DFT results

We ran DFT (PBEsol) on Pb4CdS5 [R-3m, No. 166] and found that its hole mass (harmonic mean over directions) is 0.222 m_e, its shear modulus (Hill average) is 27.02 GPa, its Young's modulus (Hill average) is 71.11 GPa, its elastic constant C11 is 95.35 GPa and its elastic constant C12 is 47.62 GPa. When AuSn2In [P4/mmm, No. 123] is calculated with PET-MAD-S 1.6 (machine-learned potential), the formation energy is 0.12 eV per atom. When zinc blende CuI is calculated with PBEsol+SOC (remark: without LO-TO splitting), the highest zone-center phonon is 144 cm⁻¹. Experiment gives it a highest zone-centre phonon of 133.3 cm⁻¹ (zinc blende (gamma), single crystal, 10 K, first-order Raman scattering). When ordered Cs2CaTe1.5S0.5 [Cm, No. 8] (under +4.5% shear between [001] and [010]) is calculated with DFT-LDA, the calculated band gap is 2.15 eV. We ran rVV10 on SnPtS2Te2 [P3m1] (+2% biaxial strain in the (0001) plane) (remark: without LO-TO splitting) and found that its highest zone-center phonon is 239 cm⁻¹. When Co2Al3 [I4/mmm] is calculated with rSCAN (remark: doubtful: it includes the strain energy of another functional's geometry), the formation energy is -0.49 eV per atom. When InPdCu2Sn8 [I4/mmm, No. 139] is calculated with DFT (PBEsol), the lowest optical phonon at the zone centre (negative if imaginary) is 47.71 cm⁻¹. We ran DFT (r2SCAN) on YScIn2N4 [P4mm] and found that its calculated band gap is 1.01 eV. When Au4MnCu [P2/m, No. 10] is calculated with DFT-LDA, the magnetic moment is 0.69 μB per atom. When ordered Sc1.5Ga0.5YN3 [P3m1, No. 156] (in the Sc3In2GaN6 lattice) is calculated with HSE06+BSE, the refractive index at 589 nm with excitons is 2.617. When YInOSe2 [P4/nmm] is calculated with MACE-MPA-0 (machine-learned potential), the elastic constant C44 is 26.53 GPa, the Poisson's ratio (Hill average) is 0.300, the longitudinal speed of sound in a polycrystal is 4.363 km/s, the transverse speed of sound in a polycrystal is 2.330 km/s and the elastic Debye temperature is 276.6 K. We ran PET-OMAD-S (machine-learned potential) on Rb2YGaBr6 [R-3, No. 148] (remark: without LO-TO splitting) and found that its highest zone-center phonon is 182 cm⁻¹. We ran DFT (PBEsol) on CuPt4 [I4/m] (-0.8% biaxial strain in the (001) plane) and found that its density of states within about 0.2 eV of the Fermi level is 1.258 states/eV per atom, its energy relative to the unstrained cell is 1.107 meV/atom and its mean in-plane stress, positive in tension is -1.730 GPa. We ran GFN1-xTB (tight binding) on hexagonal-diamond Ge [P6_3/mmc, No. 194] (uniaxially strained by +2% along [1-100], zero transverse strain) (remark: without LO-TO splitting) and found that its highest zone-center phonon is 224 cm⁻¹. In experiments on unstrained Ge (4-layer polytype, P63/mmc), the highest zone-centre phonon is 299 cm⁻¹ (powder, Raman). When CsBaCO3F [P-6m2, No. 187] is calculated with AFQMC, the cohesive energy is 5.339 eV/atom. When CTAS (Ca3Al3Si2TaO14) is calculated with HSE06+BSE, the binding energy of the lowest direct exciton is 1.631 eV, the energy of the lowest bright exciton is 4.894 eV and the refractive index at 589 nm with excitons is 1.847. We ran r2SCAN+D3(BJ)-ATM on K2Li2ZrTe4 [C222, No. 21] and found that its lowest optical phonon at the zone centre (negative if imaginary) is 35.51 cm⁻¹, its mean electronic relative permittivity is 4.742 and its long-wavelength refractive index (mean over directions) is 2.178. When SiC [P-6m2] (+1% uniaxial strain along [11-20]) is calculated with r2SCAN+rVV10, the volume is 14.1 Å³ per atom. When unstrained SiC (24-layer polytype, R3m) is measured, the volume is 10.37 Å³/atom (diffraction). We ran DFT-LDA on CsZnI3 [Cmc2_1, No. 36] (P = 1.5 GPa) and found that its volume is 36.2 Å³ per atom. We ran vdW-DF-C09 on Cu3Au-type Pt3Sn (biaxial ε_∥ = -0.5%, (111) plane) and found that its density of states within about 0.2 eV of the Fermi level is 0.311 states/eV per atom, its mean Fermi velocity is 3.056 10⁵ m/s, its energy relative to the unstrained cell is 0.836 meV/atom and its mean in-plane stress, positive in tension is -1.674 GPa. We ran DFT (r2SCAN) on Lu3Bi2SbO6 [C2/m, No. 12] (remark: doubtful) and found that its density of states within about 0.4 eV of the Fermi level is 0.175 states/eV per atom. We ran AM05 on LaSeF [R-3m, No. 166] and found that its electron effective mass is 0.79 electron masses. We ran OFR2 on TiPdNiGa [F-43m] (on the lattice of TiPdNiAl) and found that its magnetic moment is 0.00 μB per atom. We ran DD-RSH-CAM on HfMo2O8 [P-3m1, No. 164] and found that its calculated smallest direct gap is 6.620 eV. When Hg6S2Se3Te [P3m1, No. 156] is calculated with DFT (r2SCAN), the lowest optical phonon at the zone centre (negative if imaginary) is 13.69 cm⁻¹. When Co2NbSi2 [I4/mmm, No. 139] (biaxial ε_∥ = +1.6%, (100) plane) is calculated with DFT (PBEsol) (remark: without LO-TO splitting), the highest zone-center phonon is 537 cm⁻¹. When BaCa2Bi2 [P-3m1, No. 164] is calculated with PET-OMAD-S (machine-learned potential), the volume is 39.3 Å³ per atom. We ran DFT (r2SCAN) on rhombohedral BiFeO3 ((10-10) in-plane biaxial strain of +2%, no out-of-plane cell relaxation) and found that its lowest optical phonon at the zone centre (negative if imaginary) is 67.15 cm⁻¹. We ran rMS-RPBEl on In2Al5As7 [I-4m2, No. 119] (remark: doubtful: it includes the strain energy of another functional's geometry) and found that its formation energy is -0.43 eV per atom. When Sr2NbO4 [I4/mmm, No. 139] is calculated with hybrid DFT (HSE06), the density of states within about 0.2 eV of the Fermi level is 0.285 states/eV per atom, the shear modulus (Hill average) is 60.65 GPa, the Young's modulus (Hill average) is 158.4 GPa, the elastic constant C11 is 254.5 GPa, the elastic constant C12 is 46.57 GPa and the elastic constant C13 is 96.22 GPa. When Mg2TiCu [I4/mmm, No. 139] is calculated with r2SCAN+SOC, the formation energy is 0.04 eV per atom. When PdCuSbO [P4/nmm, No. 129] is calculated with DFT (r2SCAN), the density of states within about 0.2 eV of the Fermi level is 0.518 states/eV per atom.